DFT results

Crystal  Space group  System  Theory  Remark  Result  experiment
PdAuSnBi  P3m1  -  r²SCAN  -  DOS within ~0.2 eV of EF 0.400 states/eV per atom; mean carrier speed at the Fermi energy 9.471 10⁵ m/s  -
Zr₆Ru₅Pd intermetallic  Immm  (001) face, 6.9 Å film  HSE06  -  DOS within ~0.2 eV of EF 0.542 states/eV per atom  -
ordered Cd₀.₂₅Hg₀.₂₅Zn₀.₅Se  Pmm2  In substitutional on Hg, 1 in 4  PBEsol  -  energy of substitution 0.08 eV  -
Al₂C (aluminum carbide)  P3̄m1  -  r²SCAN  -  DOS within ~0.2 eV of EF 0.137 states/eV per atom  -
BaCuO2  P4/mmm  neutral Cu vacancy, 32-atom cell  r2SCAN+D4  -  DOS within ~0.4 eV of EF 0.389 states/eV per atom  -
Si₃CSn₂  Cm  -  PET-OMAD-S (machine-learned potential)  -  GH 46.14 GPa; modulus of elasticity (Hill average) 117.5 GPa; Poisson's ratio (Hill) 0.273; polycrystalline longitudinal sound velocity 5.665 km s⁻¹; polycrystalline shear wave velocity 3.166 km s⁻¹; Debye temperature ΘD from the average sound velocity 386.2 K  -
BaW2O6  P-31m  -  SOGGA  -  formation energy per atom -2.24 eV/atom  -
Ta₂W intermetallic  C2/m  Mo substitutional on W, 1 in 12  PBEsol  -  DOS within ~0.4 eV of EF 0.912 states/eV per atom  -
Ta₅WAl₂C₄ (tantalum tungsten aluminum carbide)  P3̄m1  neutral W vacancy, 48-atom cell, from the pure elements  r2SCAN+SOC  doubtful: it includes the strain energy of another functional's geometry  formation enthalpy 0.60 eV  -
Mg₃RhCu₂ intermetallic  P3̄m1  (101̄0) face, 11.4 Å film  PET-OMAD-S (machine-learned potential)  -  surface energy γ 1.29 J/m2  -
Y₄CuSn₈ intermetallic  Pmm2  Lu substitutional on Y (site 2 of 4), 1 in 8  PET-OMAD-S (machine-learned potential)  -  energy of substitution 0.38 eV  -
Au₂AgZn intermetallic  P4/mmm  (110) face, 4.2 Å film  HSE06  doubtful  DOS within ~0.2 eV of EF 0.196 states/eV per atom  -
LiTbSe2  R-3m  -  PBEsol  -  unit cell dimension a 4.030 angstrom; lattice constant c 19.09 angstrom; ρ_calc 6.006 g/cm^3; mean distance to the closest neighbouring atom 2.809 angstrom; shortest interatomic contact 2.799 angstrom  -
Cs₂InF₅ (cesium indium fluoride)  P4/mmm  neutral In vacancy, 32-atom cell, from the pure elements  PBEsol  -  formation enthalpy 12.85 eV  -
LaBiAl₂O₆ (lanthanum bismuth aluminum oxide)  Imm2  -  HSE06  -  formation energy per atom -2.76 eV/atom  -
Heusler HfCo₂Sn  Fm3̄m  Fe substitutional on Co, 1 in 16  PBEsol  -  energy of substitution 0.23 eV  -
UFeSi (uranium iron silicide)  Pnma  -  PBEsol  -  unit cell dimension a 7.222 angstrom; lattice parameter b 3.835 angstrom; lattice constant c 6.395 angstrom  a = 6.996, b = 4.06, c = 6.856 Å (diffraction, on the paper's own axes)
VHfTaC₃ (vanadium hafnium tantalum carbide)  I4mm  (110) face, 4.4 Å film  PBEsol  -  vacuum work function 3.44 eV  -
In₅Sn₂Bi₄ intermetallic  P2/m  (100) face, 8.3 Å film  PBEsol  -  surface energy γ 0.37 J/m2  -
YRhZn₃Cd intermetallic  R3m  -  PET-OMat-S (machine-learned potential)  -  bulk modulus B 82 GPa  -
Zr₂WGe₂ (zirconium tungsten germanide)  P4/mbm  -  BLYP  -  DOS within ~0.2 eV of EF 0.325 states/eV per atom  -
Hf₃Zr₂C₂N₃  Cm  -  rev-vdW-DF2  -  DOS within ~0.4 eV of EF 0.241 states/eV per atom  -
ordered AgTe₀.₅S₀.₅  Cmc2₁  -  r2SCAN+D4  -  DOS within ~0.4 eV of EF 0.110 states/eV per atom  -
cadmium oxide (CdO)  I4/m  (101) face, 10.4 Å film  LAK  -  ionization potential 5.83 eV  -
Fe3PtNi2  Cmmm  (100) surface, 5.4 Å film  MACE-MPA-0 (machine-learned potential)  -  surface energy γ 2.19 J/m2  -
Ba₂VO₄ (barium vanadium oxide)  I4/mmm  (001) face, 13.3 Å film  LDA  -  vacuum work function 0.95 eV  -
Hf3S5Te  P3m1  Sb substituting for Te, 1 in 4  r2SCAN+SOC  doubtful: it includes the strain energy of another functional's geometry  energy of substitution 1.29 eV  -
Ti₅Ge₃ (titanium germanide)  P6₃/mcm  Cu substitutional on Ti (15-fold site), 1 in 20  r²SCAN  -  unit cell dimension a 7.529 angstrom; lattice constant c 5.216 angstrom; ⟨dNN⟩ (dopant site, 15-fold coordination) 3.037 angstrom; relative change in mean atomic volume -0.445 %  -
IrB3  P-6m2  (11-20) surface, 7.3 Å film  SG4  -  DOS within ~0.2 eV of EF 0.434 states/eV per atom  -
Hf₃Co₂Au₃ intermetallic  P6̄2m  (101̄0) face, 6.0 Å film  HSE12s  -  DOS within ~0.2 eV of EF 0.478 states/eV per atom  -
Cr₃NAs  I4/mcm  -  r²SCAN  doubtful  formation energy per atom -0.22 eV/atom  -
La₃IrPt₂ intermetallic  C2/m  Pd substitutional on Pt (site 2 of 2), 1 in 12  r²SCAN  -  DOS within ~0.4 eV of EF 0.589 states/eV per atom  -